{"formula": "InGaSe2", "sg": "R3m, #160", "xc": "DFT (LDA)", "mean atomic volume [Å^3/atom]": 25.8}
{"formula": "AsRuO3", "sg": "R3m, #160", "case": "+0.8% biaxial strain parallel to (0001)", "xc": "DFT (LDA)", "mean atomic volume [Å^3/atom]": 12.5}
{"formula": "SiSn", "sg": "P-6m2, #187", "xc": "PET-OMAD-S (machine-learned potential)", "mean atomic volume [Å^3/atom]": 26.9}
{"formula": "LiOH (lithium hydroxide)", "sg": "P4/nmm, #129", "case": "-0.8% axial strain in the [110] direction", "xc": "PBE+D3(BJ)", "mean atomic volume [Å^3/atom]": 8.3, "experiment": "unstrained LiOH (P4/nmm): volume = 9.08 Å³/atom (diffraction)"}
{"formula": "K2TaNbO6", "sg": "Fm-3m, #225", "xc": "DFT (PBE)", "mean atomic volume [Å^3/atom]": 13.1}
{"formula": "TaP (tantalum phosphide)", "sg": "P-6m2, #187", "xc": "MS2", "mean atomic volume [Å^3/atom]": 15.7}
{"formula": "Er2CoGa8", "sg": "P4/mmm, #123", "xc": "DFT (PBE)", "mean atomic volume [Å^3/atom]": 17.9}
{"formula": "Zn2AsI", "sg": "P-6m2, #187", "case": "at a pressure of 0.5 GPa", "xc": "PET-MAD-S 1.6 (machine-learned potential)", "mean atomic volume [Å^3/atom]": 22.4}